First-principles data

When Cr8TaZr3 [#160] is calculated with HISS, the density of states within about 0.4 eV of the Fermi level is 0.389 states/eV per atom. We ran LDA on Al3PtMn2 [#47] (spins parallel) and found that its density of states within about 0.4 eV of the Fermi level is 0.736 states/eV per atom, its spin polarisation near the Fermi level is -49.32 % and its largest spin moment on one atom is 1.390 μB. We ran r2SCAN on PdPtSb4 [#227] and found that its density of states within about 0.4 eV of the Fermi level is 0.326 states/eV per atom and its energy relative to the P4/mmm order is 1.397 meV/atom. When Al5Te6 [#12] is calculated with r2SCAN-L, the density of states within about 0.4 eV of the Fermi level is 0.285 states/eV per atom. When NbV2W9 [Immm] (+1.8% shear strain between [010] and [001]) is calculated with r2SCAN, the density of states within about 0.4 eV of the Fermi level is 0.427 states/eV per atom, the energy relative to the unstrained cell is 1.832 meV/atom and the shear stress is 2.054 GPa. When CuCo2Ca2 [#71] (spins up-up-down) is calculated with HSE12s (remark: doubtful: the run may have ended in a false, metastable or unconverged electronic or spin state), the density of states within about 0.4 eV of the Fermi level is 0.436 states/eV per atom, the spin polarisation near the Fermi level is 1.97 %, the largest spin moment on one atom is 1.970 μB and the energy relative to the parallel start is -188.8 meV per Co atom. We ran PBEsol on Sc3GeN2 [#194] and found that its density of states within about 0.4 eV of the Fermi level is 0.206 states/eV per atom. When Ru3Ba2O8 [#12] (-2.4% biaxial strain in the (001) plane) is calculated with LDA, the density of states within about 0.4 eV of the Fermi level is 0.651 states/eV per atom. When Co3Mn8Nb [#156] is calculated with N12, the density of states within about 0.4 eV of the Fermi level is 1.416 states/eV per atom, the spin polarisation near the Fermi level is 4.83 % and the largest spin moment on one atom is 1.151 μB. We ran revTPSS on FeRbCl3 [#221] and found that its density of states within about 0.4 eV of the Fermi level is 0.832 states/eV per atom and its largest spin moment on one atom is 3.414 μB. In experiments on FeRbCl3 (P63/mmc), the ordered moment is 2 μB (for Fe, 1.6 K, neutron powder diffraction). We ran LAK on Nb3WS7Te [#6] and found that its density of states within about 0.4 eV of the Fermi level is 0.519 states/eV per atom. We ran SOGGA on LaFeO3 [R-3c] (spins parallel) and found that its density of states within about 0.4 eV of the Fermi level is 0.537 states/eV per atom, its spin polarisation near the Fermi level is -62.66 % and its largest spin moment on one atom is 2.591 μB. When LaFeO3 (Pnma) is measured, the ordered moment is 4.6 μB (for Fe). We ran r2SCAN on Al2Ni9Si [#123] and found that its density of states within about 0.4 eV of the Fermi level is 0.894 states/eV per atom. When Ni2PtMnW2 [#99] is calculated with r2SCAN, the density of states within about 0.4 eV of the Fermi level is 0.765 states/eV per atom and the largest spin moment on one atom is 3.415 μB. When Ti3Co2Si3 [Cmcm] (-1.2% uniaxial strain along [010]) is calculated with PBEsol, the density of states within about 0.4 eV of the Fermi level is 0.793 states/eV per atom, the energy relative to the unstrained cell is 1.403 meV/atom and the uniaxial stress, positive in tension is -2.485 GPa. When Sr2CaMgCu4Sb4 [C2/m] (+0.5% biaxial strain in the (001) plane) is calculated with PBEsol, the density of states within about 0.4 eV of the Fermi level is 0.117 states/eV per atom, the energy relative to the unstrained cell is 0.331 meV/atom and the mean in-plane stress, positive in tension is 0.497 GPa.